Hf2CoNiSi4 (space group Pm) by DFT (LDA) → N(E) within ~0.4 eV of E$_{F}$ 0.352 states/eV per atom
tetragonal NbMnPd$_{2}$ (space group P4/mmm), Mo substituting for Nb (MoNb), substituted fraction x = 1/8 by DFT-r2SCAN (remark: doubtful) → a-axis lattice constant 3.918 Å, c lattice constant 3.954 Å, mean distance between the dopant and its 12 nearest neighbours 2.766 Å, ΔV$_{atom}$/V$_{atom}$ -0.151 %
CuSeO4 (space group P-1) by DFT (LDA) (remark: doubtful) → largest local spin magnetic moment μ$_{spin}$ 0.535 μB [measured: CuSeO4 (Pnma): ordered moment 0.9 μB (for Cu, 7.2 K)]
triclinic SrPt$_{4}$ZnSb (space group P$\bar{1}$), neutral vacancy on the Pt sublattice (VPt) (site 2 of 4), 42-site supercell, all Δμ = 0 relative to the elemental phases by DFT-PBEsol → energy of formation 2.07 eV
BeHg4Se3S2 (space group Imm2) by DFT-r2SCAN → a-axis lattice constant 4.100 Å, lattice constant b 4.054 Å, c lattice constant 30.53 Å, crystallographic density D$_{x}$ 7.281 g/cm3, mean distance to the closest neighbouring atom 2.513 Å, S–neighbour distance averaged over the 4 closest atoms 2.487 Å
hexagonal LaAuGe (space group P$\bar{6}$m2) by DFT-PBEsol → volume 23.2 Å³ per atom [measured: LaAuGe (P63mc): volume 23.45 Å³/atom (diffraction)]
rhombohedral Mg$_{4}$Pt$_{2}$Ag (space group R$\bar{3}$m), Ni substituting for Ag (NiAg), substituted fraction x = 1/4 by DFT-r2SCAN → a-axis lattice constant 4.485 Å, c lattice constant 21.37 Å, mean distance between the dopant and its 14 nearest neighbours 2.885 Å, ΔV$_{atom}$/V$_{atom}$ -1.461 %
orthorhombic Ba$_{2}$HgSb$_{2}$ (space group Cmc2$_{1}$), neutral vacancy on the Sb sublattice (VSb) (6-fold site), simulation box of 30 atoms by SG4 → calculated HOMO-LUMO gap 0.000 eV
trigonal Cs$_{3}$Cl$_{2}$Br (space group P$\bar{3}$m1), (10$\bar{1}$0) slab, slab thickness = 12.8 Å by HISS → conduction band minimum below the vacuum level 1.46 eV
orthorhombic LaTaO$_{4}$ (space group Cmc2$_{1}$) by GW (G0W0@r²SCAN) → calculated widest band gap in the vicinity of the Fermi level 5.221 eV, calculated HOMO-LUMO gap 5.221 eV
BiO2 (space group C2/c) by DFT-r2SCAN → E$_{form}$ -1.10 eV/atom
Sn5GeSi6C4 (space group Fmm2) by MACE-MPA-0 (machine-learned potential) (remark: doubtful: it relaxed to a cell whose proportions differ from the given one's by over 8%) → volume 18.8 Å³ per atom
monoclinic Sr$_{3}$Al$_{2}$Ge$_{4}$ (space group C2/m), Hg substituting for Al (HgAl), substituted fraction x = 1/6 by r²SCAN+SOC (remark: doubtful: it includes the strain energy of another functional's geometry) → substitution energy 0.52 eV
tetragonal CuPN$_{2}$ (space group I$\bar{4}$2d), Ir substituting for Cu (IrCu), substituted fraction x = 1/10 by DFT-r2SCAN → calculated widest band gap in the vicinity of the Fermi level 0.803 eV, calculated HOMO-LUMO gap 0.668 eV
tetragonal SrMg$_{2}$PtGe (space group I4mm), Ag substituting for Mg (AgMg), substituted fraction x = 1/10 by r²SCAN+rVV10 → substitution energy 0.82 eV
orthorhombic TiAu$_{2}$Zn$_{2}$ (space group Cmcm), (010) slab, slab thickness = 8.6 Å by DFT-PBEsol → N(E) within ~0.2 eV of E$_{F}$ 0.660 states/eV per atom
orthorhombic ordered Hf$_{0.25}$Zr$_{0.75}$TiAs (space group Amm2) by DFT-r2SCAN → transverse acoustic velocity v$_{T}$ in polycrystalline form 3.212 km s⁻¹, Debye temperature Θ$_{D}$ from the average sound velocity 409.6 K
tetragonal PdCuAl$_{2}$ (space group P4/mmm), neutral Cu antisite on the Al site (CuAl), simulation box of 32 atoms by r²SCAN+SOC → N(E) within ~0.4 eV of E$_{F}$ 0.213 states/eV per atom
Zr2Sn2PtS10 (space group P3m1), neutral S vacancy (site 7 of 10), 45-atom cell, from the pure elements by r²SCAN+D3(BJ) → energy of formation 1.98 eV
ScPd2AgGa2 (space group P-3m1), (10-10) surface, 7.6 Å film by DFT-HSE06 → electron work function 4.52 eV
cubic Ge$_{7}$C (space group P$\bar{4}$3m), neutral vacancy on the Ge sublattice (VGe) (next to 1 C), supercell of 32 atoms, under carbon-rich conditions by DFT-r2SCAN → energy of formation 2.25 eV
monoclinic BaZrGeO$_{5}$ (space group C2/c), Al substituting for Ge (AlGe), substituted fraction x = 1/4 by DFT-r2SCAN → substitution energy -1.14 eV
tetragonal GdSnO (space group P4/nmm), neutral vacancy on the Gd sublattice (VGd), simulation box of 24 atoms by DFT-HSE06 (remark: doubtful) → N(E) within ~0.4 eV of E$_{F}$ 0.259 states/eV per atom
Ca$_{3}$InGa, (001)-oriented film, ~8 Å thick ({110} of the parent tetragonal lattice), outermost Ca replaced by Ba by DFT-HSE06 → N(E) within ~0.2 eV of E$_{F}$ 0.671 states/eV per atom
monoclinic CaMg$_{3}$B$_{16}$ (space group Pm) by DFT-r2SCAN → volume 9.1 Å³ per atom
UAsS (space group I4/mmm), (100) surface, 3.8 Å film by DFT (LDA) → N(E) within ~0.2 eV of E$_{F}$ 2.333 states/eV per atom, spin polarisation in the vicinity of the Fermi level 91.20 %, largest local spin magnetic moment μ$_{spin}$ 1.664 μB
Ag8AlGa3 (space group Cm) by PET-MAD-S 1.6 (machine-learned potential) → transverse acoustic velocity v$_{T}$ in polycrystalline form 1.243 km s⁻¹, Debye temperature Θ$_{D}$ from the average sound velocity 163.6 K
CuTe2Se2 (space group P-1), neutral H interstitial, 30-atom cell by SOGGA → N(E) within ~0.4 eV of E$_{F}$ 0.359 states/eV per atom
LiNbO3-type ZnTiO$_{3}$ (space group R3c), Mn substituting for Zn (MnZn), 25% Mn-doped by r²SCAN+rVV10 → calculated widest band gap in the vicinity of the Fermi level 1.516 eV, calculated HOMO-LUMO gap 1.516 eV [measured: undoped ZnTiO3 (R-3): band gap 3.06 eV]
tetragonal Hf$_{5}$CoZn$_{4}$ (space group P4/mmm) by DFT-HSE06 (remark: doubtful: it includes the strain energy of another functional's geometry) → E$_{form}$ -0.14 eV/atom
orthorhombic KNaPdSe$_{2}$ (space group Cmc2$_{1}$), (110) slab, slab thickness = 7.1 Å by WC → calculated direct gap E$_{g}$,dir 0.528 eV
γ-TeO$_{2}$ by DFT-PBEsol → volume 15.1 Å³ per atom [measured: volume 15.23 Å³/atom (diffraction)]